{"compound": "Ba2Ru2Ga5", "space_group": "No. 123", "method": "r²SCAN", "R(450 nm) [%]": 41, "R(550 nm) [%]": 36, "R(633 nm) [%]": 36, "R(650 nm) [%]": 36}
{"compound": "MoRh6Pt", "space_group": "No. 123", "method": "r²SCAN", "avg. Bader vol. (Mo) [Å3]": 12.2, "avg. Bader vol. (Rh) [Å3]": 14.1, "avg. Bader vol. (Pt) [Å3]": 16.2}
{"compound": "UCr2Al20", "space_group": "No. 227", "method": "r²SCAN", "atomic volume [Å3/atom]": 16.0}
{"compound": "Pd3In7", "space_group": "No. 229", "method": "r²SCAN", "formation energy per atom [eV atom⁻¹]": -0.46, "experiment": "formation enthalpy = -430 kJ/mol (at 300 K, by direct drop calorimetry)"}
{"compound": "Sr2CuTe2F2", "space_group": "No. 115", "method": "r²SCAN", "L* value": 40, "a*": -5, "CIE b*": -5, "chroma in the CIE L*a*b* colour space": 7}
{"compound": "double perovskite Sm2NiMnO6", "method": "r2SCAN+U shifted to the HSE06 gap", "n (λ = 589 nm, E at 20° to c)": 2.43, "refractive index for 589 nm light polarised at an angle of 15° to the a-axis": 2.46, "refractive index nb at 589 nm": 2.47}
{"compound": "PbNiCr2O8", "space_group": "P-3m1", "method": "r2SCAN+U", "electron DOS effective mass [mₑ]": 5.4, "conduction band effective density of states Nc at 300 K [cm⁻³]": 3.1e+20, "spacing of the two lowest conduction bands in the spin channel of the CBM [eV]": 0.00, "energy of the opposite-spin conduction band minimum above the CBM [eV]": 0.01, "hole mass [mₑ]": 5.0, "density of states effective mass of holes [mₑ]": 7.9}
{"compound": "GdRuC2", "space_group": "No. 63", "method": "r²SCAN", "L* value": 75, "a*": -3, "CIE b*": 2, "chroma in the CIE L*a*b* colour space": 3}